First-principles data

K2PdCl4F2 (I4/mmm)
functional: r2SCAN + SOC
r2SCAN band gap with spin-orbit coupling: 1.43 eV

CsZrSe2F (P21/m)
functional: r2SCAN + SOC
r2SCAN band gap with spin-orbit coupling: 1.54 eV

C8H12CdN6O4S2 (P21/c)
functional: r2SCAN + SOC
r2SCAN band gap with spin-orbit coupling: 3.26 eV

RbK2ZnCl5 (I4/mcm)
functional: r2SCAN + SOC
r2SCAN band gap with spin-orbit coupling: 4.95 eV

RbTl2ScBr6 (R-3)
functional: r2SCAN + SOC
r2SCAN band gap with spin-orbit coupling: 3.30 eV

Ba2Sr2As2O (I4/mmm)
functional: r2SCAN + SOC
r2SCAN band gap with spin-orbit coupling: 0.81 eV

MgP2 (P43212)
functional: r2SCAN + SOC
r2SCAN band gap with spin-orbit coupling: 1.65 eV

ZnTiSb2O6 (P1)
functional: r2SCAN + SOC
r2SCAN band gap with spin-orbit coupling: 2.95 eV

HgS (Pm-3n)
functional: r2SCAN + SOC
r2SCAN band gap with spin-orbit coupling: 0.11 eV
experiment: HgS (P3221): band gap 2.0 eV

CsCaVO4 (P21/m)
functional: r2SCAN + SOC
r2SCAN band gap with spin-orbit coupling: 4.41 eV

BaYCuTe3 (Cmcm)
functional: r2SCAN + SOC
r2SCAN band gap with spin-orbit coupling: 0.59 eV

Na2CoH5 (P4/mmm)
functional: r2SCAN + SOC
r2SCAN band gap with spin-orbit coupling: 0.97 eV

CdZnTe2 (Cm)
functional: r2SCAN + SOC
r2SCAN band gap with spin-orbit coupling: 1.20 eV

Tl2AlF5 (Cmcm)
functional: r2SCAN + SOC
r2SCAN band gap with spin-orbit coupling: 4.11 eV

PbS2 (Pa-3)
functional: r2SCAN + SOC
r2SCAN band gap with spin-orbit coupling: 0.71 eV

ordered Ba0.8Sr0.2F2 (I4/m)
functional: r2SCAN + SOC
r2SCAN band gap with spin-orbit coupling: 7.38 eV